9R Li by vdW-DF-cx => V/N 20.9 Å3/atom [experimental value: volume 21.06 Å³/atom (20 K, diffraction)]
BiCuSeO in P4/nmm by DFT-PBE => V/N 17.8 Å3/atom
VNiP in F-43m by PET-OMat-S (machine-learned potential) => V/N 13.5 Å3/atom
Rh2CdPb2Ge in Fmm2 by DFT-PBE => V/N 20.7 Å3/atom
TaNbW2S7O in Cm by PET-MAD-S 1.6 (machine-learned potential) => V/N 18.3 Å3/atom
Pt2Li3AgH4 in C2 by DFT (LDA) (remark: doubtful) => V/N 9.6 Å3/atom
YGaAl2O6 in R3 by revPBE => V/N 10.6 Å3/atom
Ge7C in P-43m by GFN1-xTB (tight binding) => V/N 21.3 Å3/atom
orthorhombic Ni2Ge by DFT-PBEsol => V/N 11.4 Å3/atom
Ga6P2As3Sb in Cm by DFT-PBEsol => V/N 22.7 Å3/atom
Zn6Te3S2Se in P-4m2 by PET-OMAD-S (machine-learned potential) => V/N 23.9 Å3/atom
monoclinic Li2ZrO3 by DFT-PBE => V/N 10.4 Å3/atom
MgGeAs2 in I-42d by PET-OMat-S (machine-learned potential) => V/N 25.6 Å3/atom
RuPd2Bi3 in R-3c by PET-OMat-S (machine-learned potential) => V/N 22.4 Å3/atom
In4Te2SeS in Cm by PBE+D3(BJ) => V/N 30.9 Å3/atom
ordered Mg0.25Cd0.75O in Pm-3m by DFT-PBEsol => V/N 12.4 Å3/atom